| compound | symmetry | system | lab value | theory | remark | result |
|---|---|---|---|---|---|---|
| BaCu4As2 | R-3m, No. 166 | +0.8% biaxial strain in the (0001) plane | - | DFT (LDA) | - | calculated band gap 0.0 eV |
| BaCa3Rh6Cu2 | R3m, No. 160 | -3.6% uniaxial strain along [0001] | - | MACE-MPA-0 (machine-learned potential) | - | strain-induced change in total energy 9.911 meV per atom; σ (uniaxial, tension positive) -4.761 GPa |
| Ru2NiCu5 | P3m1, No. 156 | - | - | r²SCAN+rVV10 | - | density of electronic states g(E) within roughly 0.2 eV on either side of the Fermi level 0.768 states/eV per atom |
| YUBi2 | P4/mmm | - | - | PET-OMat-S (machine-learned potential) | - | lowest Γ-point phonon frequency excluding acoustic modes (imaginary reported as negative) 40.95 cm-1 |
| SrCaNb2O6 | I-42m | - | - | MACE-MPA-0 (machine-learned potential) | - | V/N 13 Å³/atom |
| Ti7C2N5 | C2/m, No. 12 | at 12 GPa | - | DFT-PBEsol | - | V/N 9 Å³/atom |
| CoNiMn2 | P-6m2 | on the lattice of CoNiPt2 | - | r²SCAN+rVV10 | - | net magnetization 2.5 μB/atom |
| ZrSi2 | Cmcm, No. 63 | +0.75% uniaxial strain along [100] | - | DFT-PBEsol | doubtful: the k-mesh, or the interpolation on it, may be too coarse | density of electronic states g(E) within roughly 0.2 eV on either side of the Fermi level 0.237 states/eV per atom |
| Pd3Si4 | C2/m, No. 12 | +2% biaxial strain in the (100) plane | - | SevenNet-0 (machine-learned potential) | - | strain-induced change in total energy 4.154 meV per atom; average in-plane stress (tensile positive) 2.091 GPa |
| Zr3Fe8Zn | R3m, No. 160 | spins ferromagnetic | - | DFT-PBEsol | - | density of electronic states g(E) within roughly 0.4 eV on either side of the Fermi level 0.883 states/eV per atom; spin polarisation in the vicinity of the Fermi level -10.55 %; maximum local spin moment 1.705 Bohr magnetons |
| YMnFeGe2 | I-4m2, No. 119 | -0.75% biaxial strain in the (001) plane | - | DFT (LDA) | - | strain-induced change in total energy 1.338 meV per atom; average in-plane stress (tensile positive) -1.676 GPa |
| K2HgSnSe4 | I-42m, No. 121 | - | - | DFT-HSE06 | - | calculated minimum direct energy gap 2.469 eV; reciprocal of the direction-averaged inverse hole effective mass 0.968 m_0 |
| Al5Ga3N8 | C222 | +1.5% uniaxial strain along [100] | - | DD-r²SCANH | - | calculated minimum direct energy gap 4.348 eV |
| BaSr2Ti3O9 | P-3m1, No. 164 | +0.8% uniaxial strain along [11-20] | - | DFT-r2SCAN | doubtful | reciprocal of the direction-averaged inverse hole effective mass 1.170 m_0 |
| CaAuGa6 | P4/mmm, No. 123 | +3% biaxial strain in the (001) plane, other dimensions held | - | DFT-r2SCAN | - | ⟨d_NN⟩ 2.708 Å; min. Ca–1NN distance 3.442 Å; longest Ca bond length in the first coordination shell 3.454 Å |
| Zr3Ru3Si2Ge | P-62c, No. 190 | - | - | DFT-PBEsol | - | V/N 16 Å³/atom |
| In5AlGa2PAs7 | Pm, No. 6 | -1.5% biaxial strain in the (100) plane | - | evGW@r²SCAN | - | calculated minimum direct energy gap 0.895 eV |
| AuIn2 | Pnma | - | - | TM | - | density of electronic states g(E) within roughly 0.4 eV on either side of the Fermi level 0.392 states/eV per atom |
| Ba2SiO4 | P2_1/m, No. 11 | -2.4% biaxial strain in the (100) plane | - | DFT-r2SCAN | doubtful: two programs disagree under PBEsol | reciprocal of the direction-averaged inverse hole effective mass 6.274 m_0 |
| NbAl2 | P6_422, No. 181 | - | - | MACE-MPA-0 (machine-learned potential) | - | formation energy -0.2 eV per atom |
| WSe3O12 | C2 | -2% uniaxial strain along [001] | - | DFT-PBEsol | - | strain-induced change in total energy 2.944 meV per atom; σ (uniaxial, tension positive) -4.519 GPa |
| CN2OSe2 | P2_12_12_1, No. 19 | at 4 GPa | - | r²SCAN+D3(BJ) | - | reciprocal of the direction-averaged inverse hole effective mass 1.955 m_0 |
| YVO4 | I4_1/amd, No. 141 | - | bulk modulus 130 GPa (powder, high-pressure X-ray diffraction in nitrogen) | DFT-PBEsol | - | bulk modulus B_0 138 GPa |
| Fe5Co2Sn | I4/mmm, No. 139 | - | - | DFT-PBEsol | - | lowest Γ-point phonon frequency excluding acoustic modes (imaginary reported as negative) 101.6 cm-1 |
| Ge4Si7C | Pm | - | - | SG4 | doubtful: it includes the strain energy of another functional's geometry | formation energy 0.2 eV per atom |
| Y4N2STe2 | C2/m, No. 12 | -0.8% uniaxial strain along [001] | - | PET-MAD-S 1.6 (machine-learned potential) | - | V/N 24 Å³/atom |
| C16H12O2S9 | P-1, No. 2 | - | - | rVV10 | doubtful | reciprocal of the direction-averaged inverse hole effective mass 3.708 m_0 |
| NiRu6Al | P4/mmm, No. 123 | on the lattice of NiCu6Al | - | MACE-MPA-0 (machine-learned potential) | - | bulk modulus B_0 553 GPa |
| Sr2Pt3AuGa4 | P-4m2, No. 115 | +2% biaxial strain in the (001) plane | - | DFT-r2SCAN | - | strain perpendicular to the (001) plane -2.912 % |
| PbSi4C | P3m1, No. 156 | - | - | r²SCAN+rVV10 | - | formation energy 0.3 eV per atom |
| Ge5SSe3Te | R3m, No. 160 | R3m order with 7% unlike pairs | - | DFT-PBEsol | - | E − E(R3m order, 29% unlike pairs) 0.279 meV per atom |
| C14H22CuN4 | P-1, No. 2 | at 1 GPa | - | M06-SX | - | net magnetization 0.0 μB/atom |